{"formula": "hexagonal CsSr₂AsI₂", "sg": "No. 187", "xc": "PBEsol", "remark": "doubtful", "mean electronic relative permittivity": 5.524, "long-wavelength refractive index (mean over directions)": 2.350}
{"formula": "trigonal MgGeN₂", "sg": "No. 156", "xc": "r²SCAN", "remark": "doubtful", "mean electronic relative permittivity": 5.429, "long-wavelength refractive index (mean over directions)": 2.330}
{"formula": "trigonal CdZn₂Te₃", "sg": "No. 156", "case": "-2% axial strain in the [1-100] direction", "xc": "PBE", "remark": "doubtful", "mean electronic relative permittivity": 9.156, "long-wavelength refractive index (mean over directions)": 3.026}
{"formula": "zincblende AlP", "xc": "RPBE+D3", "mean electronic relative permittivity": 7.958, "long-wavelength refractive index (mean over directions)": 2.821, "birefringence (extraordinary less ordinary index)": 0.000, "expt.": "electronic permittivity = 7.5 (sphalerite, derived from refractive index measurements), refractive index = 3 (zincblende, 298 K)"}
{"formula": "orthorhombic Cd₂ZnS₂Se", "sg": "No. 44", "case": "(010) in-plane biaxial strain of -0.8%", "xc": "PBE", "remark": "doubtful", "mean electronic relative permittivity": 6.745, "long-wavelength refractive index (mean over directions)": 2.597}
{"formula": "orthorhombic BaTiO₃", "sg": "No. 38", "xc": "PBEsol", "mean electronic relative permittivity": 6.029, "long-wavelength refractive index (mean over directions)": 2.455, "expt.": "refractive index = 2.395 (orthorhombic, at 589 nm, least principal value); BaTiO3 (P4mm): electronic permittivity = 5.8 (from n squared)"}
{"formula": "tetragonal CdHgBr₄", "sg": "No. 115", "case": "(001) in-plane biaxial strain of +1.5%", "xc": "PBE+D3(BJ)", "mean electronic relative permittivity": 4.353}
{"formula": "Y2InAlN4", "sg": "P3m1", "xc": "PBEsol", "remark": "doubtful", "mean electronic relative permittivity": 6.965}
{"formula": "cubic K₂TaNbO₆", "sg": "No. 225", "xc": "PBEsol", "mean electronic relative permittivity": 5.869, "long-wavelength refractive index (mean over directions)": 2.423, "birefringence (extraordinary less ordinary index)": 0.000, "expt.": "KTa0.5Nb0.5O3 (alloy): refractive index = 2.275 (film, at 488 nm)"}
{"formula": "cubic Cd₃ZnS₄", "sg": "No. 215", "case": "+1% biaxial strain in (001), no Poisson relaxation", "xc": "PBEsol", "remark": "doubtful", "mean electronic relative permittivity": 6.396}
{"formula": "4H-ZnSe", "sg": "P63mc", "case": "+2.4% biaxial strain in the (0001) plane", "xc": "PBEsol", "remark": "doubtful", "mean electronic relative permittivity": 7.497, "long-wavelength refractive index (mean over directions)": 2.738, "expt.": "unstrained ZnSe (F-43m): electronic permittivity = 5.9, refractive index = 2.4 (at 2500 nm)"}
{"formula": "Cu3NbS4", "sg": "P-43m", "case": "on the lattice of Cu3VS4", "xc": "r²SCAN", "mean electronic relative permittivity": 6.744, "long-wavelength refractive index (mean over directions)": 2.597, "birefringence (extraordinary less ordinary index)": 0.000}
{"formula": "BaCaHfTiO6", "sg": "F-43m", "case": "on the lattice of BaSrHfTiO6", "xc": "PBE", "mean electronic relative permittivity": 5.376}
{"formula": "marcasite-type OsP₂", "case": "+1.6% axial strain in the [010] direction", "xc": "PBE", "remark": "doubtful", "mean electronic relative permittivity": 18.21, "long-wavelength refractive index (mean over directions)": 4.268}
{"formula": "TlCl", "sg": "Fm-3m", "xc": "PBE", "mean electronic relative permittivity": 4.073, "expt.": "TlCl (Pm-3m): electronic permittivity = 4.76 (293 K)"}
{"formula": "LiNbO2", "sg": "P63/mmc", "case": "+1% biaxial strain in the (0001) plane, other dimensions held", "xc": "PBEsol", "mean electronic relative permittivity": 8.753}
{"formula": "Sc3InAl2N6", "sg": "Cm", "case": "-1.5% biaxial strain in the (001) plane", "xc": "PBEsol", "remark": "doubtful", "mean electronic relative permittivity": 8.564, "long-wavelength refractive index (mean over directions)": 2.926}
{"formula": "monoclinic YIn₂GaN₄", "sg": "No. 8", "xc": "PBE", "remark": "doubtful", "mean electronic relative permittivity": 8.143, "long-wavelength refractive index (mean over directions)": 2.854}
{"formula": "3C-SiC", "xc": "PBE+D3", "mean electronic relative permittivity": 6.983, "long-wavelength refractive index (mean over directions)": 2.643, "birefringence (extraordinary less ordinary index)": 0.000, "expt.": "electronic permittivity = 6.52 (3C, index squared extrapolated to zero photon energy, refractive index extrapolation), refractive index = 2.66 (beta, at 568 nm); SiC (hexagonal (synthetic moissanite), P63mc): size of the birefringence = 0.043 (single crystal, at 589 nm)"}
{"formula": "K4CdP2", "sg": "R-3m", "case": "+2% uniaxial strain along [0001]", "xc": "LDA", "remark": "doubtful", "mean electronic relative permittivity": 5.092, "long-wavelength refractive index (mean over directions)": 2.257}
{"formula": "cubic SrS", "sg": "No. 225", "case": "at the lattice parameters of CaS", "xc": "LDA", "mean electronic relative permittivity": 5.524, "long-wavelength refractive index (mean over directions)": 2.350, "birefringence (extraordinary less ordinary index)": 0.000, "expt.": "unstrained SrS (B1, Fm-3m): refractive index = 2.107 (at 589 nm); unstrained SrS (rock-salt, Fm-3m): electronic permittivity = 4.36"}
{"formula": "In5GaP6", "sg": "P31m", "xc": "PBE", "remark": "doubtful", "mean electronic relative permittivity": 11.04}
{"formula": "tetragonal HfZr₃O₈", "sg": "No. 111", "case": "(110) in-plane biaxial strain of -3%", "xc": "RPBE", "mean electronic relative permittivity": 5.466, "long-wavelength refractive index (mean over directions)": 2.338}
{"formula": "orthorhombic SrCdAsBr", "sg": "No. 25", "case": "at the lattice parameters of SrCdAsI", "xc": "PBEsol", "mean electronic relative permittivity": 5.615, "long-wavelength refractive index (mean over directions)": 2.370}